A sheet of WReSe3S was studied in optB88-vdW, where its calculated E$_g$ equals 0.00 eV.

Within r²SCAN+D3(BJ), the tetragonal AgSn (100) surface (I4/m) (10.6-Å-thick slab) is found to have a calculated E$_g$ of 0.00 eV.

the monoclinic SrZrO$_3$ (001) surface (C2/c) (11.1-Å-thick slab) was studied in HLE16, where its calculated E$_g$ equals 4.27 eV.

A freestanding sheet of monoclinic Hf$_2$ZrNbS$_8$ (Pm) (layer count 2) was studied in r²SCAN+rVV10+SOC, where its calculated E$_g$ equals 0.00 eV.

Within HSE12, a freestanding sheet of monoclinic BiSeI (P2$_1$/m) (layer count 3) is found to have a calculated E$_g$ of 2.20 eV. In experiments on bulk BiSeI (Pnma), the optical gap is 1.28 eV (optical absorption).

tetragonal ZnO (I4cm) was studied in HSE06, where its calculated E$_g$ equals 2.64 eV. In the lab, ZnO (phase not stated) shows a band gap of 3.2 eV (probably optical gap).

tetragonal LaZn$_3$Al (I4mm) was studied in MS0, where its calculated E$_g$ equals 0.00 eV.

Within SOGGA, the orthorhombic Sr$_2$Sn (001) surface (Pnma) (15.0-Å-thick slab) is found to have a calculated E$_g$ of 0.16 eV.

Within HSE06, hexagonal Y$_3$NiCu$_2$Al$_3$ (P$\bar{6}$2m) is found to have a calculated E$_g$ of 0.00 eV.

Within HSE06, the orthorhombic RbCa$_2$Cl$_5$ (100) surface (Immm) (6.3-Å-thick slab) is found to have a calculated E$_g$ of 5.17 eV.

Within rVV10, a freestanding sheet of monoclinic Ti$_2$ZrMoTe$_8$ (P2/m) (thickness 1 layer) (remark: not the ground state) is found to have a calculated E$_g$ of 0.00 eV.

the monoclinic Cu$_2$HgIn$_2$S$_5$ (010) surface (Cm) (7.9-Å-thick slab) was studied in HSE06, where its calculated E$_g$ equals 1.50 eV.

Within HLE16, orthorhombic In$_2$Ga$_3$PAs$_4$ (Imm2) is found to have a calculated E$_g$ of 0.48 eV.

Within HSE06, the monoclinic Au$_8$Ag$_3$ (100) surface (C2/m) (8.8-Å-thick slab) is found to have a calculated E$_g$ of 0.00 eV.

Within HSE03, Bi₂AcLi₂Rb (P3̄m1, No. 164) is found to have a calculated E$_g$ of 1.02 eV.

monoclinic Pt$_5$PdCu$_6$ (P2/m) was studied in HSE12s, where its calculated E$_g$ equals 0.00 eV.

Within PBEsol, monoclinic Li$_2$GeSO$_2$ (Cc) is found to have a calculated E$_g$ of 1.19 eV.

The (11-20) surface of Be2Zn3Se5 (R3m) (3.8 Å film) was studied in sX-LDA, where its calculated E$_g$ equals 3.64 eV.

The (100) surface of YCuOSe (P4/nmm) (9.6 Å film) was studied in HISS, where its calculated E$_g$ equals 1.98 eV. As measured, bulk YCuOSe (tetragonal, P4/nmm) has an optical gap of 2.58 eV (powder, direct, diffuse reflection).

Within r²SCAN+rVV10, monoclinic CoGe is found to have a calculated E$_g$ of 0.00 eV. When CoGe (P213) is measured, the band gap is 0 eV (metallic, no gap).

Within MGGAC, Al2BNAsP (Cm) is found to have a calculated E$_g$ of 1.03 eV.

The (11-20) surface of Ge3SeTe2 (P3m1) (8.2 Å film) was studied in HSE06, where its calculated E$_g$ equals 1.22 eV.

Within HSEsol, rhombohedral CaZn (R$\bar{3}$m) is found to have a calculated E$_g$ of 0.00 eV.

The (100) surface of MgZn2Se3 (I-4m2) (8.1 Å film) was studied in vdW-DF3-opt1, where its calculated E$_g$ equals 1.98 eV.

the B1 GaN (110) surface (4.5-Å-thick slab) was studied in EV93, where its calculated E$_g$ equals 0.00 eV. Experimentally, bulk GaN (phase not stated) has a band gap of 3.5 eV (300 K, direct, approximate).

Within r²SCAN+D3(BJ), a freestanding sheet of monoclinic TaMoSe$_3$Te (Cm) (thickness 1 layer) is found to have a calculated E$_g$ of 0.26 eV.

trigonal PdPtBi$_2$ (P$\bar{3}$m1) was studied in WC, where its calculated E$_g$ equals 0.00 eV.

monoclinic La$_4$Ir$_3$RhAu$_2$ (Cm) was studied in r²SCAN-L, where its calculated E$_g$ equals 0.00 eV.

Within HSE06, the tetragonal Ti$_5$Se$_4$ (110) surface (I4/m) (13.6-Å-thick slab) is found to have a calculated E$_g$ of 0.00 eV.

Within PBEsol+DMFT, a (001) thin film of Co$_2$Ag$_2$Cu (~11 Å thick, indexed on the ordered crystal's axes, outermost Ag replaced by Ni) is found to have a calculated E$_g$ of 0.00 eV.

the rhombohedral Ti (11$\bar{2}$0) surface (R$\bar{3}$m) (5.8-Å-thick slab) was studied in HSE12s, where its calculated E$_g$ equals 0.00 eV. Measurements on bulk Ti (P63/mmc) find a band gap of 0 eV (a metal, no gap).

A (110) thin film of Zr$_3$Fe$_2$Cu (t ≈ 9 Å, outermost Cu atoms replaced with Zn) was studied in HSE06, where its calculated E$_g$ equals 0.00 eV.